{"compound": "SiO2", "space_group": "No. 5", "system": "-1.5% uniaxial deformation along [100]", "experiment": "unstrained SiO2 (P3121): volume 12.58 Å³/atom (diffraction)", "method": "CHGNet 0.3.0 (machine-learned potential)", "volume per atom [Å³ per atom]": 17.4}
{"compound": "In2HgSeTe3", "space_group": "No. 1", "method": "DFT-r2SCAN", "volume per atom [Å³ per atom]": 34.6}
{"compound": "YLi2NaAs2", "space_group": "No. 164", "method": "DFT (LDA)", "volume per atom [Å³ per atom]": 17.9}
{"compound": "La2MgY", "space_group": "No. 225", "method": "r2SCAN+SOC", "volume per atom [Å³ per atom]": 33.3}
{"compound": "Ag2BaBr8", "space_group": "No. 97", "method": "SevenNet-l3i5 (machine-learned potential)", "volume per atom [Å³ per atom]": 35.8}
{"compound": "VRuGe", "space_group": "P-6m2", "method": "DFT (LDA)", "volume per atom [Å³ per atom]": 13.5}
{"compound": "SnAl2HgBr4", "space_group": "No. 12", "method": "DFT-PBEsol", "volume per atom [Å³ per atom]": 30.1}
{"compound": "ZnGePAs", "space_group": "No. 24", "method": "DFT (LDA)", "volume per atom [Å³ per atom]": 20.8}
{"compound": "β1-AlCu3", "system": "under biaxial strain of +2% in the (111) plane", "method": "DFT-r2SCAN", "volume per atom [Å³ per atom]": 12.5}
{"compound": "Al3AgAs2Te2", "space_group": "No. 115", "system": "under biaxial strain of -0.8% in the (100) plane", "method": "DFT-PBEsol", "volume per atom [Å³ per atom]": 25.9}
{"compound": "Al3Ti4", "space_group": "No. 191", "method": "PET-MAD-S 1.6 (machine-learned potential)", "volume per atom [Å³ per atom]": 16.2}
{"compound": "CdBaOPo", "space_group": "No. 186", "system": "under biaxial strain of +2.25% in the (10-10) plane", "method": "DFT-r2SCAN", "volume per atom [Å³ per atom]": 30.4}
{"compound": "Sn2Ni", "space_group": "No. 225", "method": "r2SCAN-L", "volume per atom [Å³ per atom]": 20.4}
{"compound": "MgCs2I4", "space_group": "No. 139", "method": "PET-OMAD-S (machine-learned potential)", "volume per atom [Å³ per atom]": 44.4}
{"compound": "Pd2NiTi3Ge3", "space_group": "No. 38", "system": "+3% uniaxial deformation along [100]", "method": "DFT-PBEsol", "volume per atom [Å³ per atom]": 14.8}
{"compound": "Pb2Sn2S3Se", "space_group": "No. 47", "method": "DFT (LDA)", "volume per atom [Å³ per atom]": 24.7}